Within DFT-LDA, a (111) slab of 3C-silver (thickness t = 7.2 Å) (remark: doubtful: it includes the strain energy of another functional's geometry) is found to have a γ_surf of 1.18 J/m². Experiment gives Ag (Fm-3m) a mean surface energy of 1.14 J/m².

Within DFT (PBE), a (11-20) slab of rhombohedral MgInAlO4 (R3m) (thickness t = 8.2 Å) is found to have a VBM depth below vacuum of 5.61 eV.

A P_S center in linnaeite (tricobalt tetrasulfide) (6.25% P substitution) was studied in DFT (PBEsol) (remark: doubtful: the cells may differ in a second way, such as a distortion that only some of them made, so their differences needn't come from the stated change), where its DOS near E_F (about ±0.4 eV) equals 0.613 states/eV per atom.

Within DFT (PBEsol), a Ti_Al center (site 1 of 5) in rhombohedral ordered AlP0.6As0.4 (R3m) (1 out of 15) is found to have a net spin magnetic moment per cell of 1 Bohr magnetons and a maximum site-projected spin moment of 0.690 Bohr magnetons.

Within DFT-LDA, a neutral Ti_i center in tetragonal Ba3TaTi2O9 (P4/mmm) (calculated in a cell of 30 atoms) is found to have a DOS near E_F (about ±0.4 eV) of 0.341 states/eV per atom.

Within SCAN, a Si_Ge center in cubic Mn3Ge (Pm-3m) (25% Si substitution) is found to have a DOS near E_F (about ±0.4 eV) of 0.796 states/eV per atom, a spin polarisation in the vicinity of the Fermi level of -38.14 %, a net spin magnetic moment per cell of 27.65 Bohr magnetons and a maximum site-projected spin moment of 2.278 Bohr magnetons.

Within DFT (PBEsol), a (100) slab of monoclinic Li4NiPdAs4 (C2/m) (thickness t = 18.9 Å) is found to have a γ_surf of 0.35 J/m².

Within SevenNet-0 (machine-learned potential), a neutral Ga_i center in cubic MnGa4 (Im-3m) (Mn-rich limit, 30-atom supercell) is found to have an E_form of 0.52 eV.

Within DFT (PBEsol), a neutral Sn_Ge center (site 1 of 3) in monoclinic ordered Sn0.4Ge0.6Se0.6Te0.4 (Cm) (30-atom cell, μ_i = μ_i(pure element)) is found to have an E_form of -0.31 eV.

Within DFT (PBEsol), a Pb_Sc center in tetragonal ScTiN2 (P4/mmm) (1 out of 8) is found to have a DOS near E_F (about ±0.4 eV) of 0.322 states/eV per atom.

zinc blende germanium carbide was studied in GFN1-xTB (tight binding), where its longitudinal acoustic velocity (polycrystalline average) equals 7.323 km s⁻¹, its transverse sound velocity v_t of the polycrystalline aggregate equals 4.379 km s⁻¹ and its Debye temperature Θ_D from the average sound velocity equals 623.0 K.

A two-dimensional crystal of ordered GaS0.5Se0.5 was studied in PBEsol+SOC (remark: doubtful), where its EA equals 3.99 eV.

Within PET-OMat-S (machine-learned potential), ferroelectric lithium niobate (R3c) is found to have a volume per atom of 11.1 A^3/atom. Experimentally, LiNbO3 (R3c) has a volume of 10.55 Å³/atom (diffraction).

A two-dimensional crystal of trigonal Sc2Ge2S5 (P-3m1) (thickness of 2 layers) was studied in r2SCAN+rVV10, where its computed band gap equals 1.07 eV.

Within DFT (PBEsol), MoOs (P-6m2) is found to have a volume per atom of 14.5 A^3/atom.

A neutral H_i center in hcp yttrium (36-atom cell, μ_i = μ_i(pure element)) was studied in DFT-LDA (remark: doubtful: it includes the strain energy of another functional's geometry), where its E_form equals -1.34 eV.

monoclinic ordered K2Hf0.5Zr0.5F6 (C2) was studied in DFT (PBE) (remark: doubtful: it includes the strain energy of another functional's geometry), where its formation energy per atom equals -3.41 eV/atom.

In3PAsSb (C2) was studied in SevenNet-0 (machine-learned potential), where its volume per atom equals 30.6 A^3/atom.

Within WC, B2 CoFe (Pm-3m) is found to have a volume per atom of 11.2 A^3/atom. Experiment gives CoFe (Pm-3m) a volume of 11.66 Å³/atom (diffraction).

A sheet of In2SeS (P63mc) (3 layers) was studied in MS2 (remark: doubtful), where its VBM depth below vacuum equals 5.71 eV.

A film, in (110) orientation, of gallium phosphide (around 10 angstroms thick, outermost phosphorus swapped out for arsenic) was studied in HSE06@PBE, where its EA equals 4.00 eV.

Within optB88-vdW, tetragonal CaPd2Ge2 (I4/mmm) is found to have a computed band gap of 0.00 eV. Measurements on it find a band gap of 0 eV (a metal, no gap).

Within DFT (PBE), the (10-10) surface of CrMoN2 (P63/mmc) (9.6 Å film) (remark: doubtful) is found to have a vacuum work function of 4.80 eV.

A (101) slab of tetragonal SrCu2As2 (I4/mmm) (thickness t = 3.9 Å) was studied in DFT (PBEsol), where its γ_surf equals 0.80 J/m².